| crystal | symmetry | system | method | remark | result | experiment |
|---|---|---|---|---|---|---|
| tetragonal TiAuIn2 | P4/mmm | -3.6% uniaxial strain along [001], other dimensions held | DFT-HSE06 | without LO-TO splitting | ω_max(Γ) 249 cm-1 | - |
| CuCNS | P63mc | +1.8% shear strain between [0001] and [1-100] | DFT-PBEsol | - | strain energy per atom 0.157 meV per atom; shear component of the stress tensor 0.168 GPa | - |
| tetragonal Sr2CaRuO6 | I4/m | - | DFT-PBEsol | - | softest optical mode frequency at q = 0 (negative if unstable) -53.47 cm-1 | - |
| tetragonal Sc2Pt2Ni2ZnIn | P-4m2 | - | HISS | - | density of electronic states g(E) within roughly 0.4 eV on either side of the Fermi level 0.420 states/eV per atom; highest zone-center phonon frequency of the computed cell 284.7 cm-1 | - |
| tetragonal KCaBN2 | I-4m2 | - | N12 | - | directional harmonic mean hole mass ⟨1/mh*⟩⁻¹ 3.701 m₀ | - |
| rhombohedral CdB2SiO6 | R-3 | - | DFT-r2SCAN | without LO-TO splitting | ω_max(Γ) 1263 cm-1 | - |
| cubic VIr3 | Pm-3m | at 6 GPa | CHGNet 0.3.0 (machine-learned potential) | - | atomic volume 13.8 A^3/atom | VIr3 (Pm-3m) at ambient pressure: volume 13.85 Å³/atom (diffraction) |
| Sr2LaTaO6 | C2/m | - | DFT-r2SCAN | - | atomic volume 15.2 A^3/atom | - |